Computed values

## Ga4PAs3 (Pm), at 1.5 GPa
PET-OMAD-S+D3(BJ) (machine-learned potential) results
volume per atom: 20.9 Å³ per atom

## Pb2SnSe2Te (P3m1), at 1.5 GPa
GGA-PBE results
volume per atom: 29.9 Å³ per atom

## intermetallic PtAgCuAl (No. 47)
PET-OMat-S (machine-learned potential) results
volume per atom: 14.7 Å³ per atom

## TlYS2 (thallium yttrium sulfide) (No. 166)
SevenNet-l3i5 (machine-learned potential) results
volume per atom: 26.7 Å³ per atom

## intermetallic PdCu5Sn2 (No. 6), -1% uniaxial strain parallel to [100]
GGA-PBEsol results
volume per atom: 14.2 Å³ per atom

## In4GeO8 (C2/m)
revPBE+D3 results
volume per atom: 13.7 Å³ per atom

## ordered MoS0.75Te1.25 (No. 8), -2.25% uniaxial strain parallel to [100]
r²SCAN+rVV10 results
volume per atom: 22.3 Å³ per atom

## InAlPAs (No. 156)
PET-MAD-S 1.6 (machine-learned potential) results
volume per atom: 24.3 Å³ per atom

## MgCdGa4O8 (F-43m)
GFN1-xTB (tight binding) results
volume per atom: 11.6 Å³ per atom

## As2FeAlO6 (Pmm2)
rev-vdW-DF2 results
volume per atom: 11.6 Å³ per atom

## Ag2Cl3 (silver chloride) (No. 167)
PET-OMAD-S (machine-learned potential) results
volume per atom: 21.8 Å³ per atom

## InScAl4N6 (P3m1)
MACE-MPA-0 (machine-learned potential) results
volume per atom: 12.1 Å³ per atom

## CdHgZn2S4 (cadmium mercury zinc sulfide) (No. 156), at p = 8 GPa
Stillinger-Weber (force field) results
volume per atom: 20.4 Å³ per atom

## alpha-CsCl (Pm-3m), +1.5% biaxial strain in the (111) plane
GGA-PBEsol results
volume per atom: 34.4 Å³ per atom
measured: unstrained CsCl (Pm-3m): volume 34.84 Å³/atom (diffraction)

## ordered Ge0.375Si0.625 (No. 35), +0.8% uniaxial strain parallel to [010]
GGA-PBEsol results
volume per atom: 21.2 Å³ per atom

## Sc2InGaN4 (P2/m)
GGA-PBEsol results
volume per atom: 11.1 Å³ per atom

## LaScRu2O6 (lanthanum scandium ruthenium oxide) (No. 146)
GGA-PBE results
volume per atom: 12.2 Å³ per atom

## Ni2Pd2GeSi3 (Pm)
PET-OMat-S (machine-learned potential) results
volume per atom: 14.0 Å³ per atom

## Cu2CdSnO4 (P-3m1), -1% uniaxial strain along [1-100]
SevenNet-l3i5 (machine-learned potential) results
volume per atom: 15.1 Å³ per atom

## AsSb3Se3Te3 (No. 160)
PBE+D3(BJ) results
volume per atom: 27.6 Å³ per atom

## PrN (praseodymium(III) nitride) (No. 225), under biaxial strain of +1% in the (001) plane
GGA-PBEsol results
volume per atom: 15.6 Å³ per atom
measured: unstrained PrN (Fm-3m): volume 16.93 Å³/atom (diffraction)

## Cd3Se2Te (No. 36), -2.4% uniaxial strain parallel to [100]
bond-order (force field) results
volume per atom: 29.3 Å³ per atom

## InVCSn (No. 156), at p = 0.5 GPa
GGA-PBE results
volume per atom: 19.9 Å³ per atom

## W3SnS3Se5 (No. 156)
GFN1-xTB (tight binding) results
remark: doubtful: it relaxed to a cell whose proportions differ from the given one's by over 8%
volume per atom: 18.2 Å³ per atom